Crystal & Space group & Case & Functional & V/N [Å3/atom] & observed \\
\hline
HfIrGe & P$\bar{6}$2m & - & r2SCAN meta-GGA & 16.4 & - \\
Ba3In2P4 & C2/c & - & r2SCAN+rVV10 & 29.9 & - \\
L12 La$_3$In & - & - & DFT (PBE) & 32.7 & volume = 32.88 Å³/atom (diffraction) \\
potassium graphite (KC$_8$) & P6/mmm & - & r2SCAN meta-GGA & 12.6 & - \\
LiGaPo2 & P-4m2 & - & r2SCAN+rVV10 & 32.0 & - \\
NdCdOBr$_3$ & P$\bar{3}$m1 & - & r2SCAN+rVV10 & 25.9 & - \\
HoSbTe & P4/nmm & - & r2SCAN+rVV10 & 27.6 & - \\
Si2OI2 & C2/m & - & r2SCAN+D4 & 29.9 & - \\
Ba2ZnAs2 & Ibam & - & r2SCAN+rVV10 & 30.2 & volume = 30.14 Å³/atom (200 K, diffraction) \\
zirconium titanate (ZrTiO$_4$) & Cmm2 & - & r2SCAN meta-GGA & 11.8 & - \\
KLu2Au3 & P4/mmm & - & r2SCAN meta-GGA & 24.3 & - \\
BaBiPo$_2$Te & P4/nmm & - & r2SCAN+rVV10 & 37.6 & - \\
TlSiP & P$\bar{3}$m1 & - & optB86b-vdW & 22.5 & - \\
AgCuS & Cmcm & - & r2SCAN+rVV10 & 17.8 & volume = 18.00 Å³/atom (diffraction) \\
K2Cu7Te6 & R32 & - & r2SCAN+rVV10 & 25.4 & - \\
ThHf$_3$O$_8$ & P1 & - & r2SCAN meta-GGA & 12.6 & - \\
Cs2BiNb5O15 & P4bm & - & HSE06 hybrid DFT & 14.4 & - \\
Na$_2$AuBi & P6$_3$/mmc & - & r2SCAN+rVV10 & 25.1 & - \\
RaBaNH & R$\bar{3}$m & - & r2SCAN+rVV10 & 24.1 & - \\
LiInGa & Pnma & no spin & r2SCAN meta-GGA & 20.3 & - \\
Rb3(CO3)F & R-3c & - & r2SCAN meta-GGA & 18.7 & volume = 18.92 Å³/atom (diffraction) \\
Nb$_2$Sn & Cmcm & - & r2SCAN meta-GGA & 19.1 & - \\
BaSrNCl & R3m & - & r2SCAN+rVV10 & 24.8 & - \\
Ag$_2$ZrCl$_6$ & P$\bar{3}$1m & - & r2SCAN+rVV10 & 23.9 & - \\
KNa(CN)$_2$ & R$\bar{3}$m & - & r2SCAN+rVV10 & 18.9 & - \\
Li$_2$MgTeBr$_2$ & Cmc2$_1$ & - & r2SCAN+rVV10 & 27.9 & - \\
RhIr$_3$B & R3m & - & r2SCAN meta-GGA & 12.7 & - \\
BaAc2PdO5 & P4/mbm & - & r2SCAN meta-GGA & 16.8 & - \\
Li$_2$MoGa$_4$ & I4/mmm & - & r2SCAN meta-GGA & 15.7 & - \\
BaZnGaPb$_2$ & I4mm & - & r2SCAN meta-GGA & 28.1 & - \\
La2ScMg & Fm-3m & - & DFT (PBEsol) & 29.4 & - \\
Y$_5$AlGe$_2$ & Cmcm & - & r2SCAN meta-GGA & 26.0 & - \\